Simulation summary

Sr2NiWO6 (space group I4/m), +2% uniaxial strain along [001]
functional: DFT (PBEsol)
mean atomic volume: 12.1 Å³/atom
experiment: unstrained Sr2NiWO6 (I4/m): volume = 12.22 Å³/atom (diffraction)

Ta₂Mo₅ (space group R3̄m)
functional: r2SCAN meta-GGA
mean atomic volume: 16.3 Å³/atom

lithium aluminum selenide (space group I4̄2d), -2.4% uniaxial strain parallel to [100]
functional: DFT (PBEsol)
mean atomic volume: 22.9 Å³/atom

FeAu (space group R3̄m)
functional: PET-OMat-S (machine-learned potential)
mean atomic volume: 15.3 Å³/atom

Au2Cu4Sn3 (space group C2/m)
functional: DFT (PBEsol)
mean atomic volume: 17.5 Å³/atom

C₅H₅FIN (space group P2₁/m)
functional: r²SCAN+D4
mean atomic volume: 13.7 Å³/atom

Sr₂Rh₂GeSi (space group P4mm)
functional: r2SCAN meta-GGA
mean atomic volume: 25.2 Å³/atom

In5GaP6 (space group P3m1), +1% biaxial strain in the (0001) plane
functional: r2SCAN meta-GGA
mean atomic volume: 25.2 Å³/atom

ordered Sn₀.₂Si₀.₈ (space group I4₁/amd)
functional: PET-MAD-S 1.6 (machine-learned potential)
mean atomic volume: 22.8 Å³/atom

CdI2-type zirconium diselenide
functional: DFT-LDA
mean atomic volume: 23.4 Å³/atom

UAu2 (space group Cmcm)
functional: HSE06 hybrid DFT
remark: doubtful
mean atomic volume: 23.0 Å³/atom
experiment: UAu2 (P-3m1): volume = 20.30 Å³/atom (diffraction)

La₃TaS₇ (space group Cmcm)
functional: r2SCAN meta-GGA
mean atomic volume: 24.3 Å³/atom